We ran r2SCAN0 on Ba₂GdInSe₅ [#36] and found that its V/N is 30 A^3/atom. In experiments on it, the volume is 29.57 Å³/atom (153 K, diffraction). We ran r2SCAN0 on BaMn2As2 [I4/mmm] and found that its calculated lowest direct bandgap is 2.27 eV. We ran vdW-DF3-opt2 on half-Heusler NbFeSb and found that its local spin moment on Nb is 0.00 Bohr magnetons and its local spin moment on Fe is 0.00 Bohr magnetons. We ran r2SCAN+rVV10 on Ru2VSi [Fm-3m] (remark: in its own antiferromagnetic order) and found that its net spin moment is 0.0 μB/atom.